Simulation summary

Task: estimate the PW91 result for rock-salt ZrC (space group Fm-3m) (at 4 GPa).
Answer: electronic density of states near the Fermi level (within about 0.2 eV) 0.149 states/eV per atom

Task: estimate the PET-OMAD-S (machine-learned potential) result for Nowotny–Juza lithium zinc nitride.
Answer: E_form -0.4 eV per atom
As measured, it has a formation enthalpy of -0.475 eV/atom (powder, high-temperature oxide melt drop solution calorimetry).